Simulation summary

crystal, symmetry, case, measured, theory, result
(112̄0)-oriented In₂Ga₂AlP₅ surface, R3m, film 6.0 angstroms in thickness, -, DFT-PBEsol, surface energy 0.82 J m-2
B₆P, R3̄m, -, band gap 3.35 eV, DFT-PBEsol, calculated maximum bandgap in the neighbourhood of the Fermi energy 2.401 eV; calculated energy gap between occupied and unoccupied states 2.401 eV
YNb₆Sn₆, P6/mmm, -, "volume 20.92 Å³/atom (293 K, diffraction)", DFT-r2SCAN, mean atomic volume 21.3 Å³ per atom
zinc-blende GaN, F-43m, "(110) surface, 6.4 Å film", -, DFT-PBEsol, average nearest-neighbor distance 1.887 Å; distance between the top and bottom atomic planes of the slab 4.845 Å; smallest interatomic separation 1.846 Å